Computed values

Task: estimate the r2SCAN result for rock-salt TiN (space group Fm-3m) (-3% uniaxial strain along [001]).
Answer: electronic density of states near the Fermi level (within about 0.2 eV) 0.377 states/eV per atom and Fermi-surface average of vF 7.799 10⁵ m/s

Q: What does PBE give for IrPtCoAl3 (space group P4mm) (remark: doubtful: the average over energy may be far from the value at the Fermi level itself, and can even change the other way)?
A: The electronic density of states near the Fermi level (within about 0.2 eV) is 0.390 states/eV per atom.

Q: What does PBEsol give for cubic VFe₂Be (space group Fm-3m, cubic)?
A: The electronic density of states near the Fermi level (within about 0.2 eV) is 0.835 states/eV per atom, the Fermi-surface average of vF is 2.388 10⁵ m/s, the spin polarisation of the electronic states near the Fermi level is -62.84 %, the largest local spin magnetic moment μ_spin is 0.525 μ_B, the Drude ħω_p (rms average over x, y and z) is 3.988 eV and the directionally averaged resistivity–mean free path product is 8.888 10⁻¹⁶ Ω m².

Task: estimate the PBE+D3(BJ) result for hexagonal FeTaP₂I₂ (space group P-6m2, hexagonal).
Answer: electronic density of states near the Fermi level (within about 0.2 eV) 0.607 states/eV per atom, spin polarisation of the electronic states near the Fermi level -33.78 % and largest local spin magnetic moment μ_spin 1.294 μ_B

Task: estimate the r2SCAN result for tetragonal AgGaSeTe (space group P4mm, tetragonal) (constrained to the InGaSeTe lattice) (remark: doubtful).
Answer: electronic density of states near the Fermi level (within about 0.2 eV) 0.482 states/eV per atom

Task: estimate the PBEsol result for tetragonal Ca₂Au₂Pb (space group P4/mbm, tetragonal) (uniaxial strain ε = -1% along [110]).
Answer: electronic density of states near the Fermi level (within about 0.2 eV) 0.390 states/eV per atom

Q: What does PW91 give for rhombohedral VNbCB (space group R3m, rhombohedral) (+3% [0001] uniaxial strain, lateral dimensions fixed)?
A: The electronic density of states near the Fermi level (within about 0.2 eV) is 0.515 states/eV per atom, the Fermi-surface average of vF is 3.440 10⁵ m/s, the energy difference ΔE with respect to the unstrained lattice is 11.83 meV/atom and the uniaxial stress (+ tensile, − compressive) is 11.81 GPa.

Task: estimate the r2SCAN result for cubic RuSi (space group Fm-3m, cubic) (remark: doubtful).
Answer: electronic density of states near the Fermi level (within about 0.2 eV) 0.246 states/eV per atom

Q: What does PBE give for monoclinic Ge₃C (space group P2/m, monoclinic) (+2.4% biaxial strain parallel to (001))?
A: The electronic density of states near the Fermi level (within about 0.2 eV) is 0.173 states/eV per atom, the energy difference ΔE with respect to the unstrained lattice is 9.293 meV/atom and the mean in-plane stress (negative in compression) is 3.317 GPa.

Task: estimate the PBEsol result for Cu2GaBSi2 (space group P-6m2).
Answer: electronic density of states near the Fermi level (within about 0.2 eV) 0.266 states/eV per atom

Q: What does PBEsol give for PtCu2Al3 (space group Fmm2) (at 4.5 GPa)?
A: The electronic density of states near the Fermi level (within about 0.2 eV) is 0.348 states/eV per atom.

Q: What does rev-vdW-DF2 give for orthorhombic Ni₂GeSi (space group Pmc2₁, orthorhombic) (-1.2% biaxial strain parallel to (001))?
A: The electronic density of states near the Fermi level (within about 0.2 eV) is 0.288 states/eV per atom, the energy difference ΔE with respect to the unstrained lattice is 2.215 meV/atom and the mean in-plane stress (negative in compression) is -1.910 GPa.

Q: What does PBEsol give for tetragonal Co₃Cu (space group P4/mmm, tetragonal)?
A: The electronic density of states near the Fermi level (within about 0.2 eV) is 1.111 states/eV per atom, the Fermi-surface average of vF is 2.827 10⁵ m/s, the spin polarisation of the electronic states near the Fermi level is -71.46 %, the largest local spin magnetic moment μ_spin is 1.577 μ_B, the Drude ħω_p (rms average over x, y and z) is 6.229 eV and the intraband plasma frequency ωp (E ∥ ab) is 6.402 eV.

Q: What does LDA give for trigonal Ge₂SSe₃ (space group P3m1, trigonal) (constrained to the Ti₂SSe₃ lattice)?
A: The electronic density of states near the Fermi level (within about 0.2 eV) is 0.282 states/eV per atom.

Q: What does optB88-vdW give for ScZrRu3Ni3 (space group P-4m2) (+1.6% uniaxial strain along [110], other dimensions held)?
A: The electronic density of states near the Fermi level (within about 0.2 eV) is 1.007 states/eV per atom.

Q: What does r2SCAN give for hexagonal NbMoSe₂Te₂ (space group P-6m2, hexagonal) (under 1.5 GPa pressure) (remark: doubtful: the average over energy may be far from the value at the Fermi level itself, and can even change the other way)?
A: The electronic density of states near the Fermi level (within about 0.2 eV) is 0.819 states/eV per atom.

Task: estimate the PBE result for beta-tin Ge (space group I41/amd).
Answer: electronic density of states near the Fermi level (within about 0.2 eV) 0.414 states/eV per atom, Fermi-surface average of vF 13.21 10⁵ m/s and energy relative to the lonsdaleite phase 212.2 meV/atom

Q: What does LDA (VWN) give for AlB2-type HfB2 (space group P6/mmm) (+0.8% uniaxial strain along [0001])?
A: The electronic density of states near the Fermi level (within about 0.2 eV) is 0.101 states/eV per atom.

Q: What does r2SCAN give for Ni2PBr (space group P-6m2)?
A: The electronic density of states near the Fermi level (within about 0.2 eV) is 0.897 states/eV per atom and the Fermi-surface average of vF is 2.672 10⁵ m/s.

Task: estimate the PBE result for monoclinic PtReS₄ (space group P2/m, monoclinic) (under 2 GPa pressure).
Answer: electronic density of states near the Fermi level (within about 0.2 eV) 0.535 states/eV per atom

Q: What does r2SCAN give for Ni2ZnGe (space group Fm-3m)?
A: The electronic density of states near the Fermi level (within about 0.2 eV) is 0.447 states/eV per atom and the Fermi-surface average of vF is 6.804 10⁵ m/s.

Q: What does PBE give for cubic CrN (remark: not the ground state)?
A: The electronic density of states near the Fermi level (within about 0.2 eV) is 1.012 states/eV per atom, the Fermi-surface average of vF is 2.144 10⁵ m/s, the spin polarisation of the electronic states near the Fermi level is 76.84 % and the largest local spin magnetic moment μ_spin is 2.421 μ_B.
Experiment gives it an ordered moment of 2.4 μB (for Cr, in the orthorhombic phase below the Néel point, by neutron diffraction).

Q: What does revPBE+D3(BJ) give for 3C-Ag?
A: The electronic density of states near the Fermi level (within about 0.2 eV) is 0.256 states/eV per atom, the Fermi-surface average of vF is 14.46 10⁵ m/s, the Voigt–Reuss–Hill shear modulus is 39.43 GPa, the modulus of elasticity (Hill average) is 106.4 GPa, the C11 is 145.1 GPa and the C12 is 103.9 GPa.
Experiment gives Ag (Fm-3m) a shear modulus of 30 GPa (bulk), a Young's modulus of 83 GPa (fcc), a C11 of 124 GPa (fcc, 298 K) and a C12 of 93.7 GPa (single crystal, 300 K, adiabatic).

Q: What does PBE give for trigonal Ti₂CrN₃ (space group P-3m1, trigonal) (+4.5% [0001] uniaxial strain, lateral dimensions fixed)?
A: The electronic density of states near the Fermi level (within about 0.2 eV) is 0.474 states/eV per atom, the spin polarisation of the electronic states near the Fermi level is 8.11 %, the largest local spin magnetic moment μ_spin is 2.469 μ_B, the energy difference ΔE with respect to the unstrained lattice is 22.93 meV/atom and the uniaxial stress (+ tensile, − compressive) is 17.76 GPa.

Q: What does r2SCAN give for TaC (space group F-43m) (+6.75% shear strain between [001] and [110])?
A: The electronic density of states near the Fermi level (within about 0.2 eV) is 0.331 states/eV per atom, the Fermi-surface average of vF is 7.366 10⁵ m/s, the energy difference ΔE with respect to the unstrained lattice is 18.99 meV/atom and the shearing stress is 6.470 GPa.

Q: What does r2SCAN give for rhombohedral TiMoCSi (space group R3m, rhombohedral) (+2.4% [11-20]/[1-100] shear strain)?
A: The electronic density of states near the Fermi level (within about 0.2 eV) is 0.730 states/eV per atom, the Fermi-surface average of vF is 3.532 10⁵ m/s, the energy difference ΔE with respect to the unstrained lattice is 1.467 meV/atom and the shearing stress is 1.542 GPa.

Task: estimate the PBE result for tetragonal CuNi (space group P4/nmm, tetragonal).
Answer: electronic density of states near the Fermi level (within about 0.2 eV) 1.071 states/eV per atom, Fermi-surface average of vF 2.588 10⁵ m/s, spin polarisation of the electronic states near the Fermi level -61.94 %, largest local spin magnetic moment μ_spin 0.448 μ_B, Drude ħω_p (rms average over x, y and z) 5.500 eV and intraband plasma frequency ωp (E ∥ ab) 5.644 eV

Task: estimate the rSCAN result for trigonal NiAuCo₂In₂ (space group P3m1, trigonal).
Answer: electronic density of states near the Fermi level (within about 0.2 eV) 0.621 states/eV per atom, spin polarisation of the electronic states near the Fermi level -36.54 % and largest local spin magnetic moment μ_spin 1.355 μ_B

Task: estimate the PBE result for antiperovskite Sc₃InN (-1.5% biaxial strain parallel to (001)).
Answer: electronic density of states near the Fermi level (within about 0.2 eV) 0.458 states/eV per atom, energy difference ΔE with respect to the unstrained lattice 6.204 meV/atom and mean in-plane stress (negative in compression) -3.859 GPa

Task: estimate the r2SCAN+D3(BJ) result for trigonal PtSeTe (space group P3m1, trigonal).
Answer: electronic density of states near the Fermi level (within about 0.2 eV) 0.287 states/eV per atom and Fermi-surface average of vF 5.062 10⁵ m/s

Q: What does r2SCAN give for Zr4Al2CN (space group P-3m1)?
A: The electronic density of states near the Fermi level (within about 0.2 eV) is 0.360 states/eV per atom.

Q: What does SCAN give for tetragonal BaBiSe₂Br (space group I4mm, tetragonal)?
A: The electronic density of states near the Fermi level (within about 0.2 eV) is 0.256 states/eV per atom.